{"formula": "AgLiMnS2", "sg": "I-4m2", "xc": "DFT (LDA)", "remark": "not the ground state", "electronic DOS in a window of about ±0.2 eV centered on the Fermi energy [states/eV per atom]": 0.466, "electron spin polarization in an energy window around EF [%]": 10.48, "maximum site-projected spin moment [μ_B]": 3.596}
{"formula": "Ti2CO2", "sg": "I-4m2", "xc": "DFT (LDA)", "remark": "doubtful: it includes the strain energy of another functional's geometry", "heat of formation [eV/atom]": -1.95}
{"formula": "MnFe", "sg": "Pm-3m", "xc": "optB86b-vdW", "electronic DOS in a window of about ±0.2 eV centered on the Fermi energy [states/eV per atom]": 1.150, "mean carrier speed at the Fermi energy [10⁵ m/s]": 3.073, "electron spin polarization in an energy window around EF [%]": 51.65, "maximum site-projected spin moment [μ_B]": 1.611}
{"formula": "Ge2VSbTe5", "sg": "P3m1", "case": "under biaxial strain of -1.5% in the (0001) plane", "xc": "rev-vdW-DF2", "magnetization M [μB per atom]": 0.23}
{"formula": "ScTaO4", "sg": "P-4m2", "xc": "DFT-HSE06", "calculated band-gap energy [eV]": 4.15}
{"formula": "ordered W0.5Mo0.5Co3", "sg": "P-6m2", "case": "under biaxial strain of -0.5% in the (0001) plane", "xc": "DFT-PBEsol", "strain along the (0001) plane normal [%]": 0.302}
{"formula": "antiperovskite Y3InC", "case": "under biaxial strain of +2.4% in the (110) plane", "xc": "PET-OMat-S (machine-learned potential)", "remark": "without LO-TO splitting", "highest Γ-point phonon frequency [cm-1]": 316}
{"formula": "TiSnS2Se2", "case": "sheet", "xc": "revPBE", "calculated band-gap energy [eV]": 0.00}
{"formula": "GaInNSb", "sg": "R3m", "xc": "DFT-r2SCAN", "electronic DOS in a window of about ±0.2 eV centered on the Fermi energy [states/eV per atom]": 0.212}
{"formula": "CsRbSnF6", "sg": "P3m1", "case": "under biaxial strain of +2% in the (10-10) plane", "xc": "PET-MAD-S 1.6 (machine-learned potential)", "strain energy Es [meV/atom]": 1.839, "average in-plane stress (tensile positive) [GPa]": 0.778}
{"formula": "double perovskite Sr2AlSbO6", "xc": "DFT-PBEsol", "calculated band-gap energy [eV]": 1.80}
{"formula": "willemite-II Si3N4", "xc": "PBEsol+D3", "incompressibility [GPa]": 252, "expt.": "Si3N4 (P63/m): bulk modulus = 270 GPa (equation of state)"}
{"formula": "CaF2-type CoSi2", "xc": "GFN1-xTB (tight binding)", "lowest optical phonon frequency at Γ (imaginary shown as negative) [cm-1]": 309.2}
{"formula": "EuCaMn4P4", "sg": "P2/m", "case": "under biaxial strain of -1.6% in the (001) plane", "xc": "MACE-MPA-0 (machine-learned potential)", "strain energy Es [meV/atom]": 4.308, "average in-plane stress (tensile positive) [GPa]": -2.582}
{"formula": "AgCuSn", "sg": "I4/mmm", "case": "+2% axial strain in the [110] direction", "xc": "PET-MAD-S 1.6 (machine-learned potential)", "strain energy Es [meV/atom]": 1.124, "longitudinal stress in uniaxial tension (+) or compression (−) [GPa]": 0.999}
{"formula": "ErNi2Pb", "sg": "Pnma", "xc": "DFT-PBE", "lattice constant a [Å]": 7.061, "cell parameter along the b axis [Å]": 6.820, "unit-cell edge length c [Å]": 6.280}
{"formula": "In4Ga3Sb7", "sg": "R3m", "case": "R3m-type order, 14% pairs of dissimilar atoms", "xc": "DFT-PBEsol", "mean atomic volume [Å3/atom]": 32.0}
{"formula": "Na3AsSe4", "sg": "I-43m", "case": "on the lattice of Na3PSe4", "xc": "HSE06+D3(BJ)", "calculated direct gap Eg,dir [eV]": 1.287}
{"formula": "ordered AlSe0.5S0.5", "sg": "P-3m1", "xc": "CHGNet 0.3.0+D3(BJ) (machine-learned potential)", "single-crystal elastic constant C44 [GPa]": 9.98, "Poisson's ratio (Voigt–Reuss–Hill average)": 0.360}
{"formula": "K2CoSe2O6", "sg": "C2/m", "xc": "PBE+U", "heat of formation [eV/atom]": -1.62}
{"formula": "hexagonal InGaO3", "case": "-1.5% axial strain in the [0001] direction", "xc": "DFT-PBEsol", "lattice constant a [Å]": 3.345, "unit-cell edge length c [Å]": 11.88, "theoretical density [g cm⁻³]": 6.707, "average nearest-neighbor distance ⟨dNN⟩ [Å]": 1.987, "smallest first-neighbour distance of oxygen [Å]": 1.931, "maximum distance from O to its first-shell neighbors [Å]": 2.188, "expt.": "unstrained InGaO3 (P63/mmc): a = 3.31, c = 12.039 Å (database record of J. Inorg. Nucl. Chem. 30)"}
{"formula": "MoSe2", "case": "sheet, uniaxially strained in-plane by +1.2%, normal to a shortest lattice vector", "xc": "DFT-PBEsol", "ionisation energy [eV]": 5.38}
{"formula": "ordered Nb0.5Ta0.5C", "sg": "R3m", "xc": "rVV10", "calculated band-gap energy [eV]": 0.00}
{"formula": "Sn2GeTe3", "sg": "P-3m1", "case": "+2.4% uniaxial strain along [1-100]", "xc": "PET-OMat-S (machine-learned potential)", "strain energy Es [meV/atom]": 2.069, "longitudinal stress in uniaxial tension (+) or compression (−) [GPa]": 0.914}
{"formula": "Sr2NiTeO6", "sg": "P4/mcc", "xc": "DFT-PBE", "remark": "not the ground state", "electronic DOS in a window of about ±0.4 eV centered on the Fermi energy [states/eV per atom]": 0.265, "electron spin polarization in an energy window around EF [%]": -50.70, "maximum site-projected spin moment [μ_B]": 1.232, "energy difference ΔE with respect to the I4/m ordered configuration [meV/atom]": 86.72}
{"formula": "B2 RuZr", "sg": "Pm-3m", "xc": "DFT-r2SCAN", "calculated band-gap energy [eV]": 0.00}
{"formula": "FeTe", "sg": "P63/mmc", "xc": "DFT-PBE", "remark": "not the ground state", "magnetization M [μB per atom]": 0.00}
{"formula": "PbCdI4", "sg": "P3m1", "xc": "PBEsol+D3", "harmonic mean of the directional hole effective masses [m_0]": 0.864}
{"formula": "LaScO3", "sg": "I4/mcm", "xc": "DFT-PBEsol", "lattice constant a [Å]": 5.655, "unit-cell edge length c [Å]": 8.108, "theoretical density [g cm⁻³]": 5.941, "average nearest-neighbor distance ⟨dNN⟩ [Å]": 2.138, "shortest interatomic distance involving Sc [Å]": 2.027, "expt.": "LaScO3 (perovskite, Pnma): density = 5.786 g/cm³ (from unit-cell volume)"}
{"formula": "ordered Sn0.5Ge0.5", "sg": "F-43m", "xc": "DFT-PBEsol", "remark": "without LO-TO splitting", "highest Γ-point phonon frequency [cm-1]": 229}
{"formula": "Co3ZnC", "sg": "Pm-3m", "xc": "DFT-PBEsol", "electronic DOS in a window of about ±0.2 eV centered on the Fermi energy [states/eV per atom]": 0.796, "electron spin polarization in an energy window around EF [%]": -51.88, "maximum site-projected spin moment [μ_B]": 0.362}
{"formula": "Cd3ZnSe4", "sg": "P3m1", "case": "+3% uniaxial strain along [11-20]", "xc": "Stillinger-Weber (force field)", "strain energy Es [meV/atom]": 6.103, "longitudinal stress in uniaxial tension (+) or compression (−) [GPa]": 2.453}